DFT results

## Ba6Au3Sb in Amm2
r2SCAN results
formation energy: -0.76 eV atom⁻¹

## Zr4NbNi4P4 in I4/m
r2SCAN results
magnetic moment per atom: 0.00 μ_B/atom

## Mn3AlC in Pm-3m
r2SCAN results
magnetic moment per atom: 0.00 μ_B/atom
measured: net moment 0.72 μB/atom (extrapolated to 0 K, from the saturation magnetisation, on an induction-melted alloy)

## TlCaBr3 in Cmcm
r2SCAN+rVV10 results
volume: 31.8 Å^3/atom

## TaBO4 in I41/amd
HSE06 results
calculated Eg^dir: 5.29 eV

## Ca2BiCrO6 in Cmc21
r2SCAN+U results
remark: the magnetic order is undecided
max. atomic moment: 0.80 μB
saturation magnetic polarisation Js: 0.08 T
magnetic energy difference ΔE = E_other − EFM (lowest-energy other order): 0.0 meV per magnetic atom

## La3InO6 in R-3
HSE06 results
calculated bandgap: 4.96 eV

## ZnIn2Te4 in I-4, (103) surface
r2SCAN results
specific surface energy: 0.40 J m⁻²

## Sr4AlTaO8 in Cmmm
HSE06 results
calculated Eg^dir: 5.14 eV

## Sc2Mo3O12 in Pbcn
NEVPT2 results
energy of the ⁴T2 crystal-field band of trivalent chromium: 1.906 eV
E(⁴T_1(F)) of Cr³⁺: 2.90 eV

## rock salt LaP
r2SCAN results
bulk elastic modulus: 76 GPa
measured: bulk modulus 67 GPa

## pyrochlore Y2Ti2O7(110) surface
r2SCAN+rVV10 results
specific surface energy: 1.53 J m⁻²

## Ga3AlNb12O36 in Cm
r2SCANh results
formation energy: -2.71 eV atom⁻¹

## HfTiO4 in P2/c
r2SCAN+U results
volume: 11.1 Å^3/atom

## Zn4Te3Se in P-43m
an optimally tuned hybrid (PBE-based) results
SR exact-exchange weight from optimal tuning: 33.5 %
spread of the WF selected for tuning: 3.54 Å²

## BaMgO2 in P3121
G₀W₀@r2SCAN, before the exciton results
one-shot GW bandgap before subtracting the exciton binding energy: 5.45 eV

## Mg3MnNi2 in Fd-3m
r2SCAN results
modulus of rigidity (G): 50 GPa
modulus of elasticity in tension: 122 GPa

## Pt3Sn2 in Cmcm
r2SCAN results
volume: 18.9 Å^3/atom

## Hf8ON2 in C2/m
r2SCAN results
volume: 16.7 Å^3/atom

## NaPt4S8 in R-3m
r2SCAN+rVV10 results
volumetric mass density: 6.30 g/cm³
decomposition energy (negative if stable): 59 meV per atom
cohesive energy Ec: 4.33 eV atom⁻¹
N(EF): 0.46 per eV per atom

## Cs2WSe4 in Pnma
DD-r2SCANH with spin-orbit coupling results
lowest direct band-to-band transition energy minus band gap in DD-r2SCANH: 0.00 eV

## Ag2Au2Zn in C2/c
r2SCAN results
volume: 16.7 Å^3/atom

## Rb2RuONI5 in Pnma
r2SCAN+rVV10 results
modulus of rigidity (G): 7 GPa
modulus of elasticity in tension: 18 GPa

## Ge3Se4 in R-3m
r2SCAN+rVV10 results
magnetic moment per atom: 0.00 μ_B/atom